First-principles data

## CaYPd4Zn2 (space group P-6m2)
DFT-PBEsol results
electron-phonon resistivity at 300 K: 12.1 μΩ·cm

## NbTiB4 (space group P6/mmm), at the lattice parameters of ZrTiB4
DFT-PBEsol results
electron-phonon resistivity at 300 K: 7.2 μΩ·cm

## CaZnSn (space group F-43m)
DFT-r2SCAN results
remark: doubtful
electron-phonon resistivity at 300 K: 39.1 μΩ·cm

## Ta3Al2Si4 (space group C2), at the lattice parameters of Mo3Al2Si4
DFT-r2SCAN results
electron-phonon resistivity at 300 K: 9.2 μΩ·cm

## Pt (space group Fm-3m)
DFT-r2SCAN results
electron-phonon resistivity at 300 K: 10.1 μΩ·cm
lab value: resistivity 10 μΩ cm (293 K)

## W2IrRu (space group P4/mmm)
DFT-PBEsol results
electron-phonon resistivity at 300 K: 11.1 μΩ·cm

## gamma-Nb4N3 (space group I4/mmm)
DFT-r2SCAN results
remark: doubtful
electron-phonon resistivity at 300 K: 36.1 μΩ·cm
lab value: NbN0.75 (alloy): resistivity 109 μΩ cm (300 K)

## TiWCN (space group Pmn2_1)
DFT-r2SCAN results
remark: doubtful
electron-phonon resistivity at 300 K: 97.6 μΩ·cm

## delafossite PdCoO2 (space group R-3m)
DFT-r2SCAN results
electron-phonon resistivity at 300 K: 4.9 μΩ·cm
lab value: resistivity 2.6 μΩ cm (delafossite, in the basal plane, 300 K, transport)

## TiVGeSi3 (space group C2)
DFT-PBEsol results
electron-phonon resistivity at 300 K: 15.1 μΩ·cm

## AlZrZnSn (space group Pmmm)
DFT-r2SCAN results
electron-phonon resistivity at 300 K: 21.7 μΩ·cm

## ZrNb2Mo (space group P4/mmm)
DFT-PBEsol results
electron-phonon resistivity at 300 K: 21.8 μΩ·cm

## SrMgAgAl2 (space group Imm2), on the lattice of SrMgInAl2
DFT-PBEsol results
electron-phonon resistivity at 300 K: 16.3 μΩ·cm

## YScNi2Al4 (space group Amm2)
DFT-r2SCAN results
electron-phonon resistivity at 300 K: 21.1 μΩ·cm

## Sc2N (space group I41/amd)
DFT-r2SCAN results
electron-phonon resistivity at 300 K: 97.1 μΩ·cm

## Zr2TaIn (space group P4/mmm)
DFT-PBEsol results
electron-phonon resistivity at 300 K: 49.6 μΩ·cm

## BaMg2Cu (space group R3m)
DFT-PBEsol results
electron-phonon resistivity at 300 K: 30.1 μΩ·cm

## Sr4PtAu (space group P4/mmm)
DFT-r2SCAN results
electron-phonon resistivity at 300 K: 43.4 μΩ·cm

## Hf3ZrN4 (space group Cmmm)
DFT-PBEsol results
electron-phonon resistivity at 300 K: 12.6 μΩ·cm

## MoRu (space group Pmmn)
DFT-PBEsol results
electron-phonon resistivity at 300 K: 22.9 μΩ·cm

## C49 zirconium disilicide
DFT-PBEsol results
electron-phonon resistivity at 300 K: 15.7 μΩ·cm
lab value: resistivity 35 μΩ cm

## BaLaCu2Ge2 (space group P4mm)
DFT-r2SCAN results
electron-phonon resistivity at 300 K: 54.6 μΩ·cm

## LaRuIn5 (space group P4/mmm)
DFT-r2SCAN results
electron-phonon resistivity at 300 K: 19.5 μΩ·cm

## ScNb2B4 (space group Immm)
DFT-r2SCAN results
electron-phonon resistivity at 300 K: 10.8 μΩ·cm